Compound  Symmetry  Case  measured  Functional  Remark  Top optical phonon [cm-1]
NiAs-type MoN  -  pressurized to 2.5 GPa  -  PET-OMat-S (machine-learned potential)  without LO-TO splitting  561
trigonal Si<sub>3</sub>Ge<sub>2</sub>Sn  P3m1, #156  ε<sub>biax</sub> = +2.4% in the (0001) plane  -  GGA-PBEsol  without LO-TO splitting  415
cubic BaSnO<sub>3</sub>  -  ε_[111] = -1%, uniaxial  BaSnO3 (cubic perovskite, Pm-3m): highest zone-centre phonon = 723 cm⁻¹ (single crystal, LO3 mode, flux-grown, far-IR spectroscopy)  vdW-DF2  without LO-TO splitting  534
tetragonal ZrSiS  P4/nmm, #129  ε_[100] = +1.6%, uniaxial  unstrained ZrSiS (tetragonal PbFCl-type, P4/nmm): highest zone-centre phonon = 347 cm⁻¹ (single crystal, 300 K, Raman spectroscopy)  GGA-PBE  doubtful: differences from other cells or methods may come from unequal k-meshes, smearings or other settings; without LO-TO splitting  332
tetragonal CsS<sub>2</sub>  I4/mmm, #139  -  -  PET-OMAD-S (machine-learned potential)  without LO-TO splitting  594
cubic Na<sub>3</sub>P  Fm-3m, #225  constrained to the Na<sub>3</sub>As lattice  -  GGA-PBE  without LO-TO splitting  175
2H-Si<sub>0.5</sub>Ge<sub>0.5</sub>  -  -  Si0.5Ge0.5 (diamond-type random alloy, Fd-3m): highest zone-centre phonon = 490 cm⁻¹ (film, 300 K, Raman scattering)  GGA-PBE  without LO-TO splitting  396
Na4HgAs2  R-3m  on the lattice of Na4HgP2  -  GGA-PBEsol  without LO-TO splitting  249
I-AuBr  -  ε<sub>biax</sub> = +1% in the (110) plane  -  PBE+D3(BJ)  without LO-TO splitting  235
hexagonal ordered Hf<sub>0.5</sub>Zr<sub>0.5</sub>  P-6m2, #187  ε<sub>biax</sub> = -1.5% in the (0001) plane  -  GGA-PBEsol  without LO-TO splitting  139
cubic SnS<sub>2</sub>  Fd-3m, #227  -  SnS2 (P-3m1): highest zone-centre phonon = 339 cm⁻¹ (single crystal, room-temperature far-infrared reflectivity)  PET-OMat-S (machine-learned potential)  without LO-TO splitting  306
cubic Rb<sub>2</sub>SiF<sub>6</sub>  -  ε_[001] = +1%, uniaxial  unstrained Rb2SiF6 (Fm-3m): highest zone-centre phonon = 732 cm⁻¹ (powder, infrared absorption in Nujol mull)  GGA-PBE  without LO-TO splitting  686
AlB2-type HfB2  P6/mmm  -0.8% uniaxial strain along [0001]  -  GGA-PBEsol  without LO-TO splitting  817
orthorhombic Cu<sub>3</sub>CS  Pmmm, #47  -  -  PET-OMAD-S (machine-learned potential)  without LO-TO splitting  771
rhombohedral InAlAsSb  R3m, #160  -  -  SevenNet-l3i5 (machine-learned potential)  without LO-TO splitting  276
monoclinic InCu<sub>7</sub>O<sub>4</sub>  C2/m, #12  -  -  GGA-PBEsol  without LO-TO splitting  655
AgAlSSe  R3m  +3% biaxial strain in the (0001) plane  -  GGA-PBE  without LO-TO splitting  493
rhombohedral YInN<sub>2</sub>  R-3m, #166  -  -  GGA-PBE  without LO-TO splitting  528
MoSSe  P63mc  +2.25% biaxial strain in the (0001) plane, other dimensions held  MoSSe (P3m1): highest zone-centre phonon = 442 cm⁻¹ (film, 1 layer, 10 K, Raman)  PBE+D3(BJ)  without LO-TO splitting  427
Sr2LaNbO6  P4/mmm  -  -  SevenNet-0 (machine-learned potential)  without LO-TO splitting  744
trigonal ordered W<sub>0.5</sub>Mo<sub>0.5</sub>N  P3m1, #156  -  -  PET-OMAD-S (machine-learned potential)  without LO-TO splitting  739
W3Ag  P2/m  -  -  GGA-PBE  without LO-TO splitting  201
cubic ordered Ge<sub>0.125</sub>Si<sub>0.875</sub>  P-43m, #215  ε<sub>biax</sub> = -2.4% in the (001) plane  -  PET-MAD-S 1.6 (machine-learned potential)  without LO-TO splitting  518
tetragonal RhIrAl<sub>2</sub>  P4/mmm, #123  constrained to the RhCoAl<sub>2</sub> lattice  -  MACE-MPA-0 (machine-learned potential)  without LO-TO splitting  462